According to DFT-r2SCAN, MgZr8Al2Pb3SnN4 (space group Pm) has a shear modulus μ of 51 GPa and an elastic modulus of 132 GPa. At the DFT-r2SCAN level, the (10-11) NbMnSi surface (space group P-62m, No. 189) shows a surface energy per unit area of 2.35 J m-2. According to DFT-r2SCAN, Zn3AlAsSe3 (space group C222_1, No. 20) has an average volume per atom of 22.8 Å3/atom. At the r2SCAN+U level, BaNiO3 (space group R32, No. 155) shows an average volume per atom of 12.9 Å3/atom. Measurements on BaNiO3 (P63mc) find a volume of 13.20 Å³/atom (diffraction). According to DFT-r2SCAN, BaTa12S8 (space group C2) has an E_form of -0.96 eV atom⁻¹. According to r2SCANh, Bi2MgTe4 (space group C2/m, No. 12) has an E_form of -0.48 eV atom⁻¹. According to r2SCAN+rVV10, La12CoNi9Ir2Al12 (space group P31m, No. 157) (remark: the magnetic order is undecided) has a net magnetic moment μ of 0.00 μ_B/atom. At the DFT-r2SCAN level, LiCuAl2S4 (space group P21) shows an energy of the next band above the CBM at the same k-point, relative to the CBM of 0.21 eV, a smallest energy separation to the next band among states near the valence band maximum of 0.05 eV, a smallest principal effective mass of holes of 1.37 m_0, a maximum eigenvalue of the hole effective-mass tensor of 12.93 m_0, a depth of the highest opposite-spin valence state below the valence band maximum of 0.00 eV and an energy separation between the highest and second-highest valence bands at the VBM k-point of 0.20 eV.